Computed values

[r2SCAN+D4] InAlPAs [Pmm2], -0.5% biaxial strain in the (001) plane: hole mass (harmonic mean over directions) = 0.231 m_e, energy relative to the unstrained cell = 0.420 meV/atom, mean in-plane stress, positive in tension = -0.550 GPa
[WC] magnesium monoxide, -3.6% equibiaxial strain in (111), other strain components zero: hole mass (harmonic mean over directions) = 0.863 m_e, energy relative to the unstrained cell = 34.03 meV/atom, mean in-plane stress, positive in tension = -17.46 GPa
[GLLB-SC] InAlP2 [P3m1], +1.6% biaxial strain in the (0001) plane, other dimensions held: hole mass (harmonic mean over directions) = 0.362 m_e
[GLLB-SC] caesium silver antimony chloride double perovskite [Fm-3m, No. 225], biaxially strained by +1.2% in the (111) plane: hole mass (harmonic mean over directions) = 0.472 m_e
[DFT-PBEsol] ZrSiC2 [R3m], +2.25% uniaxial strain along [0001]: hole mass (harmonic mean over directions) = 0.757 m_e, elastic constant C11 = 287.8 GPa, elastic constant C12 = 88.47 GPa, elastic constant C13 = 80.00 GPa, elastic constant C33 = 341.0 GPa
[r2SCAN+D3(BJ)] cubic strontium dichloride: hole mass (harmonic mean over directions) = 1.055 m_e
[DFT-PBEsol] Cd3PbF8 [Pm-3m, No. 221]: hole mass (harmonic mean over directions) = 2.290 m_e, shear modulus (Hill average) = 26.66 GPa, Young's modulus (Hill average) = 73.45 GPa, highest zone-centre vibration of the computed cell = 380.8 cm⁻¹, energy of mixing from PbF2 and CdF2 in the Fm-3m structure = 12.53 meV/atom, Poisson's ratio (Hill average) = 0.378
[LAK] rhombohedral KNbO3 [R3m] (remark: doubtful): hole mass (harmonic mean over directions) = 1.660 m_e
[PBEsol+D3] Al3SbAs2 [I-4m2, No. 119]: hole mass (harmonic mean over directions) = 0.210 m_e
[DFT-PBEsol] calcite calcium carbonate [R-3c, No. 167]: hole mass (harmonic mean over directions) = 2.449 m_e
[DFT-PBEsol] bismuth oxyselenide [I4/mmm, No. 139], biaxially strained by +1.5% in the (001) plane (remark: doubtful: the gap is so narrow that the bands may be inverted): hole mass (harmonic mean over directions) = 0.485 m_e; vs expt.: unstrained Bi2O2Se (I4/mmm): hole mass = 2.41 m_e (single crystal, longitudinal, ARPES)
[DFT (LDA)] ScAl2GaN4 [R-3m, No. 166]: hole mass (harmonic mean over directions) = 0.707 m_e
[optB86b-vdW] Li2SiN2 [I4/mmm, No. 139]: hole mass (harmonic mean over directions) = 1.320 m_e
[DFT-PBE] zircon-type hafnium(IV) silicate, at p = 12 GPa (remark: doubtful): hole mass (harmonic mean over directions) = 2.285 m_e
[DFT-PBEsol] Sc2GaN3 [I4/mmm, No. 139], ε_[001] = -3%, uniaxial: hole mass (harmonic mean over directions) = 0.360 m_e, shear modulus (Hill average) = 147.2 GPa, Young's modulus (Hill average) = 360.9 GPa, elastic constant C11 = 393.3 GPa, elastic constant C12 = 62.06 GPa
[SCAN] w-boron nitride [P63mc, No. 186], [11-20]–[0001] shear strain: +2.25%: hole mass (harmonic mean over directions) = 0.660 m_e, energy relative to the unstrained cell = 3.270 meV/atom, shear stress = 8.027 GPa
[optB88-vdW] yttrium thiophosphate [I-4, No. 82]: hole mass (harmonic mean over directions) = 0.673 m_e
[DFT (LDA)] NaInSe2 [R-3m]: hole mass (harmonic mean over directions) = 0.572 m_e
[DFT (LDA)] In2GaN3 [I4/mmm, No. 139]: hole mass (harmonic mean over directions) = 0.885 m_e
[LAK] potassium tantalum oxide [Pm-3m, No. 221], at p = 20 GPa (remark: doubtful): hole mass (harmonic mean over directions) = 1.410 m_e
[PBE+D3] 4H-zinc(II) sulfide: hole mass (harmonic mean over directions) = 0.400 m_e; vs expt.: ZnS (phase not stated): hole mass = 0.58 m_e (300 K, zincblende and wurtzite not distinguished)
[DFT-PBEsol] rutile tin(IV) oxide: hole mass (harmonic mean over directions) = 1.384 m_e, shear modulus (Hill average) = 87.13 GPa, Young's modulus (Hill average) = 226.8 GPa, elastic constant C11 = 228.0 GPa, elastic constant C12 = 161.5 GPa, elastic constant C13 = 142.6 GPa; vs expt.: shear modulus = 98 GPa (polycrystal, 293 K), Young's modulus = 230 GPa (typical, dense ceramic), C11 = 261.7 GPa (single crystal), C12 = 177.2 GPa (single crystal), C13 = 156 GPa (single crystal, ultrasonic pulse superposition)
[DFT-PBE] zinc germanium dinitride [R-3m, No. 166], biaxially strained by -2.4% in the (0001) plane (remark: doubtful): hole mass (harmonic mean over directions) = 0.614 m_e
[GLLB-SC] spinel MgRh2O4: hole mass (harmonic mean over directions) = 2.827 m_e
[GLLB-SC] NaCl-type barium monosulfide, biaxially strained by +1% in the (001) plane: hole mass (harmonic mean over directions) = 0.677 m_e
[r2SCAN+rVV10] calcium difluoride [Fm-3m, No. 225], biaxially strained by -2% in the (001) plane: hole mass (harmonic mean over directions) = 1.875 m_e
[DFT-r2SCAN] CsO3Cl [R3m, No. 160] (remark: doubtful): hole mass (harmonic mean over directions) = 3.215 m_e
[DFT-PBE] rock-salt strontium monotelluride [Fm-3m, No. 225], at p = 1 GPa: hole mass (harmonic mean over directions) = 0.352 m_e
[DFT-PBEsol] MgCN2 [R-3m], +1.2% biaxial strain in the (0001) plane: hole mass (harmonic mean over directions) = 1.195 m_e, shear modulus (Hill average) = 26.66 GPa, Young's modulus (Hill average) = 73.14 GPa, elastic constant C11 = 136.2 GPa, elastic constant C12 = 40.35 GPa
[DFT-PBE] MgZn2S2Te [P3m1, No. 156], lattice fixed to that of CdZn2S2Te: hole mass (harmonic mean over directions) = 0.262 m_e
[DFT (LDA)] LiBeSb [P4/nmm, No. 129]: hole mass (harmonic mean over directions) = 0.226 m_e
[PBE+D3] ordered Ga0.5Al0.5N [P3m1, No. 156]: hole mass (harmonic mean over directions) = 0.647 m_e